Computed values

| Crystal | Space group | Case | Method | Remark | Result | experiment |
|---|---|---|---|---|---|---|
| HfZrSe$_4$(100) | I$\bar{4}$m2, no. 119 | 5.3 Å thick | DFT-PBEsol | - | electron affinity (EA) 5.07 eV | - |
| perovskite potassium trifluoromagnesate | - | neutral lithium interstitial defect (Li$_\text{i}$), 40-atom supercell, referenced to the pure elements | DFT-PBEsol | - | formation enthalpy 3.17 eV | - |
| Pb$_5$S$_4$Se(100) | I4/mmm, no. 139 | 4.2 Å thick | DFT (LDA) | - | electron affinity (EA) 3.45 eV | - |
| FeAl | Pm-3m | (110) surface, 6.0 Å film | DFT-PBEsol | - | total magnetic moment per atom 0.80 μB/atom | - |
| MoVS2Se2 | P3m1 | - | rev-vdW-DF2 | - | DOS near E$_F$ (about ±0.4 eV) 0.322 states/eV per atom; spin polarization P close to the Fermi level -16.95 %; max. atomic spin moment m$_s$ 0.710 μB | - |
| graphite (carbon) | P6$_3$/mmc, no. 194 | - | r2SCAN+rVV10 | - | cell volume per atom 8.7 Å3/atom | volume 8.82 Å³/atom (diffraction) |
| aurous bromide (AuBr) | P4$_2$/ncm, no. 138 | substitutional sulfur on the bromine site (SBr), (001)-oriented, in-plane biaxial strain of +1.2%, 1 of 16 sites doped | PBE+D3(BJ) | - | substitution energy E$_{sub}$ 1.00 eV | - |
| Ru$_3$PbO$_8$ | C2/m, no. 12 | substitutional iron on the ruthenium site (FeRu) (site 2 of 2), 1/6 substitution | DFT-PBEsol | - | a 8.952 Å; lattice constant b 6.399 Å; lattice constant c 4.644 Å; mean distance between the dopant and its 6 nearest neighbours 1.903 Å; per-atom volume change ΔV/V$_0$ -1.945 % | - |
| AlGaCu$_2$O$_4$ | C2/m, no. 12 | neutral copper vacancy (VCu), in-plane strain: +2.4% biaxial, plane: (10$\bar{1}$0), cell size: 32 atoms, μ$_i$ = μ$_i$(pure element) | DFT (LDA) | doubtful: it includes the strain energy of another functional's geometry | formation enthalpy 1.58 eV | - |
| ZnCdTe$_2$ | P3m1, no. 156 | - | AM05 | - | calculated largest gap near E$_F$ 0.961 eV; calculated HOMO-LUMO gap 0.961 eV | - |
| Si3Sn2C | P321 | - | PBEsol+D3(BJ) | - | energy relative to the composition-weighted average of SiSn and SiC in their P$\bar{6}$m2 forms 86.28 meV per atom | - |
| Pb5Sn2S4Se3 | C2 | neutral H interstitial, 28-atom cell, from the pure elements | DFT-PBE | doubtful: it includes the strain energy of another functional's geometry | formation enthalpy 1.63 eV | - |
| In$_2$SeS | R3m, no. 160 | two-dimensional crystal, layer number N = 1 | PBE+D3 | doubtful | electron affinity (EA) 4.40 eV | - |
| NbScN$_2$Br$_2$ | Pmm2, no. 25 | two-dimensional crystal, layer number N = 1 | PBE+D3(BJ) | - | directional harmonic mean hole mass ⟨1/m$_h$*⟩⁻¹ 0.282 m0 | - |
| GaAlLu$_2$B$_8$ | Amm2, no. 38 | neutral lutetium vacancy (VLu), 24 atoms per supercell | r2SCAN+SOC | - | DOS near E$_F$ (about ±0.4 eV) 0.140 states/eV per atom | - |
| Re2N | P63/mmc | (10-10) surface, 7.4 Å film | DFT-PBE | - | workfunction 5.24 eV | - |